Si2S3O (C2), +2% biaxial strain parallel to (010) | DFT-HSE06 | lattice parameter along the a axis 9.841 Å | lattice parameter b 5.657 Å | lattice parameter c 5.369 Å | density 2.165 g/cm3 | mean nearest-neighbour distance 1.883 Å | smallest first-neighbour distance of sulfur 2.120 Å
IrPt2 (I4/mmm) | DFT-r2SCAN | lattice parameter along the a axis 2.766 Å | lattice parameter c 11.72 Å | density 21.58 g/cm3 | mean nearest-neighbour distance 2.734 Å
Mg3BN3 (P4/mmm), uniaxial strain ∥ [001]: -1.2% | DFT-r2SCAN | lattice parameter along the a axis 3.092 Å | lattice parameter c 7.748 Å | density 2.820 g/cm3 | mean nearest-neighbour distance 1.741 Å | smallest first-neighbour distance of nitrogen 1.338 Å | first-shell N bond distance (max.) 2.186 Å; vs observed: Mg3BN3 (hexagonal, Mg3BN3(I), low-pressure phase, P63/mmc): density 2.39 g/cm³
Cu2GeTe3 (Imm2), -2% biaxial strain parallel to (010) | DFT-r2SCAN | lattice parameter along the a axis 4.202 Å | lattice parameter b 12.84 Å | lattice parameter c 5.813 Å | density 6.170 g/cm3 | mean nearest-neighbour distance 2.542 Å | smallest first-neighbour distance of copper 2.525 Å; vs observed: Cu2GeTe3 (Imm2): a = 4.212 Å (X-ray powder diffraction, on the paper's own axes); unstrained Cu2GeTe3 (phase not stated): density 5.92 g/cm³
Ga3BP4 (R3m), at 5 GPa | DFT-PBEsol | lattice parameter along the a axis 3.626 Å | lattice parameter c 36.02 Å | density 4.176 g/cm3 | mean nearest-neighbour distance 2.172 Å | smallest first-neighbour distance of gallium 2.266 Å | first-shell Ga bond distance (max.) 2.311 Å
AlB3N4 (P-43m), pressure: 4 GPa | DFT-r2SCAN | lattice parameter along the a axis 3.808 Å | density 3.471 g/cm3 | mean nearest-neighbour distance 1.632 Å | smallest first-neighbour distance of boron 1.613 Å | first-shell B bond distance (max.) 1.613 Å | ΔV/V_0 -1.203 %
Ag2ZnSiO4 (Pc), -0.5% uniaxial strain along [001] | DFT-HSE06 | lattice parameter along the a axis 5.464 Å | lattice parameter b 5.549 Å | lattice parameter c 8.770 Å | density 5.879 g/cm3 | mean nearest-neighbour distance 1.853 Å | smallest first-neighbour distance of oxygen 1.632 Å; vs observed: Ag2ZnSiO4 (Pc): a = 5.42 Å (powder X-ray diffraction, on the paper's own axes)
Ba2Au (Cmce) | DFT-r2SCAN | lattice parameter along the a axis 4.820 Å | lattice parameter b 8.141 Å | lattice parameter c 15.49 Å | density 5.154 g/cm3 | mean nearest-neighbour distance 3.253 Å
InAlPAs (Pmm2), uniaxial strain ∥ [001]: -1.5% | DFT-HSE06 | lattice parameter along the a axis 4.102 Å | lattice parameter b 4.115 Å | lattice parameter c 11.41 Å | density 4.271 g/cm3 | mean nearest-neighbour distance 2.479 Å | smallest first-neighbour distance of arsenic 2.460 Å
B2PAs (P-4m2), pressure: 12 GPa | DFT-r2SCAN | lattice parameter along the a axis 3.220 Å | lattice parameter c 4.557 Å | density 4.482 g/cm3 | mean nearest-neighbour distance 1.956 Å | smallest first-neighbour distance of boron 1.939 Å | first-shell B bond distance (max.) 2.006 Å
IrNiCu4 (P4/mmm) | DFT-r2SCAN | lattice parameter along the a axis 2.602 Å | lattice parameter c 10.49 Å | density 11.81 g/cm3 | mean nearest-neighbour distance 2.503 Å | mean bond length at the Ir site for 12-fold coordination 2.627 Å
Zn4InGaO7 (P6_3/mmc), uniaxial strain ∥ [1-100]: +1% | DFT-r2SCAN | lattice parameter along the a axis 3.300 Å | lattice parameter c 32.76 Å | density 6.044 g/cm3 | mean nearest-neighbour distance 1.969 Å | smallest first-neighbour distance of zinc 1.957 Å | first-shell Zn bond distance (max.) 1.994 Å; vs observed: unstrained Zn4InGaO7 (P63/mmc): a = 3.285, c = 32.906 Å (single crystal, single-crystal XRD)
Mg2SiGeO6 (C2/m) | DFT-r2SCAN | lattice parameter along the a axis 9.220 Å | lattice parameter b 2.748 Å | lattice parameter c 6.799 Å | density 4.732 g/cm3 | mean nearest-neighbour distance 1.871 Å | conventional unit-cell parameter β 91.35 deg
SO3 (P2_1/c), +2% biaxial strain parallel to (010) | r²SCAN+D3(BJ) | lattice parameter along the a axis 6.217 Å | lattice parameter b 4.036 Å | lattice parameter c 9.133 Å | density 2.468 g/cm3 | mean nearest-neighbour distance 1.463 Å | smallest first-neighbour distance of oxygen 1.408 Å; vs observed: SO3 (P21/c): a = 6.2, b = 4.06, c = 9.31 Å (X-ray diffraction, on the paper's own axes); unstrained SO3 (asbestos-like form, P21/c): density 2.42 g/cm³
vacancy-ordered double perovskite Cs2ZrBr6 (Fm-3m) | DFT-r2SCAN | lattice parameter along the a axis 10.99 Å | density 4.183 g/cm3 | mean nearest-neighbour distance 2.916 Å; vs observed: a = 10.91 Å (K2PtCl6 type)
Zr2CoNi (P2_1/m), pressure: 8 GPa | DFT-r2SCAN | lattice parameter along the a axis 5.138 Å | lattice parameter b 3.988 Å | lattice parameter c 6.350 Å | density 8.048 g/cm3 | mean nearest-neighbour distance 2.590 Å | smallest first-neighbour distance of zirconium 2.576 Å
Sb4Se3 (R-3m), uniaxial strain ∥ [1-100]: +2% | r²SCAN+D3(BJ) | lattice parameter along the a axis 4.173 Å | lattice parameter c 40.12 Å | density 6.035 g/cm3 | mean nearest-neighbour distance 2.853 Å | smallest first-neighbour distance of selenium 2.811 Å | first-shell Se bond distance (max.) 3.003 Å
chalcopyrite ZnSnP2 (I-42d), at 2 GPa | DFT-r2SCAN | lattice parameter along the a axis 5.599 Å | lattice parameter c 11.23 Å | density 4.643 g/cm3 | mean nearest-neighbour distance 2.393 Å | smallest first-neighbour distance of phosphorus 2.356 Å | first-shell P bond distance (max.) 2.502 Å; vs observed: ZnSnP2 (chalcopyrite, I-42d) at ambient pressure: a = 5.652, c = 11.305 Å (298 K), density 4.52 g/cm³ (298 K, X-ray)
HfTeS4 (C2/m) | r²SCAN+D3(BJ) | lattice parameter along the a axis 13.35 Å | lattice parameter b 3.698 Å | lattice parameter c 6.536 Å | density 5.098 g/cm3 | mean nearest-neighbour distance 2.570 Å | mean bond length at the Te site for 6-fold coordination 2.642 Å
GaAlN2 (R3m), +1% biaxial strain parallel to (10-10) | DFT-r2SCAN | lattice parameter along the a axis 3.129 Å | lattice parameter c 31.04 Å | density 4.684 g/cm3 | mean nearest-neighbour distance 1.916 Å | smallest first-neighbour distance of nitrogen 1.897 Å | first-shell N bond distance (max.) 1.973 Å
NaO3 (P2_1), uniaxial strain ∥ [001]: +1% | DFT-r2SCAN | lattice parameter along the a axis 4.331 Å | lattice parameter b 4.060 Å | lattice parameter c 6.197 Å | density 2.271 g/cm3 | mean nearest-neighbour distance 1.599 Å | mean ε_trans -0.560 %
Pd5In (P2/m) | DFT-r2SCAN | lattice parameter along the a axis 3.954 Å | lattice parameter b 4.014 Å | lattice parameter c 6.215 Å | density 11.49 g/cm3 | mean nearest-neighbour distance 2.776 Å | mean bond length at the In site for 12-fold coordination 2.811 Å
Mg2SiGeSb4 (I-4) | DFT-r2SCAN | lattice parameter along the a axis 6.408 Å | lattice parameter c 12.01 Å | density 4.286 g/cm3 | mean nearest-neighbour distance 2.655 Å
Rb2KAu3Bi2 (R-3m) | DFT-PBEsol | lattice parameter along the a axis 6.341 Å | lattice parameter c 22.19 Å | density 7.859 g/cm3 | mean nearest-neighbour distance 3.096 Å | smallest first-neighbour distance of potassium 4.011 Å | first-shell K bond distance (max.) 4.150 Å